Task: estimate the PBEsol result for TiCoCu (space group I4mm, tetragonal) ((001)-plane biaxial strain: +0.8%).
Answer: a-axis length 3.057 Å, unit-cell edge length c 7.955 Å, density 7.609 g cm⁻³, mean nearest-neighbour distance 2.499 Å, minimum first-shell distance around Ti 2.472 Å and distance from Ti to its farthest first-shell neighbor 3.057 Å

Q: What does r2SCAN give for LaZr2Ir2 (space group I4/mmm)?
A: The a-axis length is 4.563 Å, the unit-cell edge length c is 10.98 Å, the density is 10.26 g cm⁻³ and the mean nearest-neighbour distance is 2.824 Å.

Task: estimate the HSE06 result for NaMg₂AlSeS₃ (space group Cm, monoclinic) ((010)-plane biaxial strain: +2%).
Answer: a-axis length 8.672 Å, cell parameter along the b axis 8.391 Å, unit-cell edge length c 6.768 Å, density 2.369 g cm⁻³, mean nearest-neighbour distance 2.386 Å and minimum first-shell distance around Se 2.392 Å

Task: estimate the r2SCAN result for AgCu₂PSe₄ (space group I4̄2m, tetragonal).
Answer: a-axis length 5.787 Å, unit-cell edge length c 10.39 Å, density 5.554 g cm⁻³ and mean nearest-neighbour distance 2.347 Å

Q: What does PBEsol give for LaEu₂Al₆Ge₆ (space group P3̄1m, trigonal)?
A: The a-axis length is 7.330 Å, the unit-cell edge length c is 6.954 Å, the density is 5.340 g cm⁻³ and the mean nearest-neighbour distance is 2.640 Å.

Task: estimate the r2SCAN result for Zr5MnSb3 (space group P63/mcm) (spins alternating (0001) planes).
Answer: a-axis length 8.692 Å, unit-cell edge length c 5.833 Å, density 7.627 g cm⁻³ and mean nearest-neighbour distance 2.873 Å

Task: estimate the HSE06+D3 result for MoF₆ (space group P3̄1m, trigonal) (P = 2 GPa) (remark: doubtful: two programs disagree under rev-vdW-DF2).
Answer: a-axis length 4.844 Å, unit-cell edge length c 4.564 Å and volume change -13.06 %

Q: What does HSE06 give for corundum-type In₂S₃ (+1.5% [0001] uniaxial strain)?
A: The a-axis length is 6.560 Å, the unit-cell edge length c is 17.93 Å, the density is 4.858 g cm⁻³, the mean nearest-neighbour distance is 2.564 Å, the minimum first-shell distance around S is 2.564 Å and the distance from S to its farthest first-shell neighbor is 2.711 Å.
In experiments on unstrained In2S3 (I41/amd), the density is 4.63 g/cm³. In experiments on unstrained In2S3 (R-3c), a = 6.561, c = 17.57 Å (diffraction).

Task: estimate the r2SCAN result for Sc₅RhPd₄ (space group P4/mmm, tetragonal).
Answer: a-axis length 3.280 Å, unit-cell edge length c 16.42 Å, density 7.080 g cm⁻³ and mean nearest-neighbour distance 2.836 Å

Q: What does PBEsol give for Fe3Ni (space group Immm) (at 8 GPa)?
A: The a-axis length is 2.856 Å, the cell parameter along the b axis is 3.865 Å, the unit-cell edge length c is 7.711 Å, the density is 8.827 g cm⁻³, the mean nearest-neighbour distance is 2.381 Å and the minimum first-shell distance around Fe is 2.374 Å.

Q: What does r2SCAN give for W₃Mo₂ (space group Fmmm, orthorhombic) (+1.5% [001] uniaxial strain)?
A: The a-axis length is 3.154 Å, the cell parameter along the b axis is 4.465 Å, the unit-cell edge length c is 22.67 Å, the density is 15.47 g cm⁻³, the mean nearest-neighbour distance is 2.733 Å and the minimum first-shell distance around W is 2.733 Å.

Q: What does PBEsol give for CoPt₇ (space group Fm3̄m, cubic)?
A: The a-axis length is 7.756 Å, the density is 20.28 g cm⁻³, the mean nearest-neighbour distance is 2.742 Å, the minimum first-shell distance around Pt is 2.742 Å and the distance from Pt to its farthest first-shell neighbor is 2.742 Å.

Q: What does r2SCAN give for Ti₄Ru₂Fe₄Ir₂Zn₃Ga (space group Fmm2, orthorhombic) (P = 2 GPa) (remark: doubtful)?
A: The a-axis length is 8.429 Å, the cell parameter along the b axis is 8.510 Å, the unit-cell edge length c is 12.03 Å, the density is 9.752 g cm⁻³, the mean nearest-neighbour distance is 2.568 Å and the minimum first-shell distance around Fe is 2.524 Å.

Task: estimate the r2SCAN result for Ba₂Mn₂Rh₂As₃P (space group C2, monoclinic).
Answer: a-axis length 5.707 Å, cell parameter along the b axis 12.54 Å, unit-cell edge length c 5.711 Å, density 6.877 g cm⁻³, mean nearest-neighbour distance 2.528 Å and β (conventional cell) 90.28 deg

Q: What does r2SCAN+rVV10 give for Ge₂MnTe₄ (space group R3̄m, rhombohedral) ((0001)-plane biaxial strain: +0.5%)?
A: The a-axis length is 4.017 Å, the unit-cell edge length c is 41.19 Å, the density is 6.151 g cm⁻³, the mean nearest-neighbour distance is 2.767 Å, the minimum first-shell distance around Mn is 2.774 Å and the distance from Mn to its farthest first-shell neighbor is 2.774 Å.

Q: What does r2SCAN give for VNi5 (space group Cmmm) (+3% uniaxial strain along [001])?
A: The a-axis length is 3.467 Å, the cell parameter along the b axis is 10.29 Å, the unit-cell edge length c is 3.639 Å, the density is 8.806 g cm⁻³, the mean nearest-neighbour distance is 2.424 Å and the minimum first-shell distance around Ni is 2.412 Å.